| Compound | Space group | System | Functional | Result | measured |
|---|---|---|---|---|---|
| LaSeF (lanthanum fluoride selenide) | P6_3/mmc | - | HSE06 | theoretical smallest direct gap 2.658 eV | band gap = 2.81 eV (powder, diffuse reflectance) |
| AlNiPdRh(110) | F-43m | film thickness 8.4 Å | PBEsol | theoretical band gap 0.00 eV | - |
| OsLaGe3(100) | I4mm | film thickness 13.2 Å | HSE06 | density of states within about 0.2 eV of the Fermi level 0.345 states/eV per atom | - |
| Sc4BBrCl4 | C2/m | - | PBEsol | lowest optical phonon at the zone centre (negative if imaginary) 65.24 cm⁻¹ | - |